DFT results

* Sn4S4SeTe3 in R3m: DFT-PBEsol lattice constant a 7.647 Å, lattice constant c 19.25 Å, density 5.442 g/cm³, mean distance to the nearest neighbour 2.689 Å
* GeSi3 in Cmcm, uniaxial strain ∥ [001]: +3%: GW (G0W0@PBEsol) calculated smallest direct gap 0.716 eV
* Sn3Ge2Si in P3m1: MACE-MPA-0 (machine-learned potential) elastic constant C44 19.49 GPa
* InGaS2 in R3m: GW (G0W0@PBE) calculated band gap 1.87 eV
* ilmenite-type MnNiO3: PET-OMat-S (machine-learned potential) volume 9.9 Å³ per atom
* MgZnO2 in R-3m, -4.5% biaxial (0001) strain at constant perpendicular cell length: DFT-r2SCAN calculated smallest direct gap 4.297 eV [lab value: MgZnO2 (alloy, P63mc): band gap 4.5 eV (film)]
* Mg2Zn3O5 in R3m, pressure: 8 GPa: DFT-PBE hole mass (harmonic mean over directions) 0.853 m_e
* ZrVN2 in P-6m2: revPBE density of states within about 0.2 eV of the Fermi level 0.488 states/eV per atom